Simulation summary

A (100) film of ZrO2 (about 8 Å thick, with S for the outermost O) was studied in HSE06@PBE, where its ionization potential (IP) equals 7.17 eV.

The (110) surface of cubic K2SiF6 (space group Fm-3m) (8.8 Å film) was studied in HSE06@PBE, where its calculated direct gap Eg,dir equals 8.762 eV. As measured, bulk K2SiF6 (Fm-3m) has an optical gap of 9.6 eV (powder, 7.3 K, exciton peak in synchrotron VUV luminescence excitation spectrum).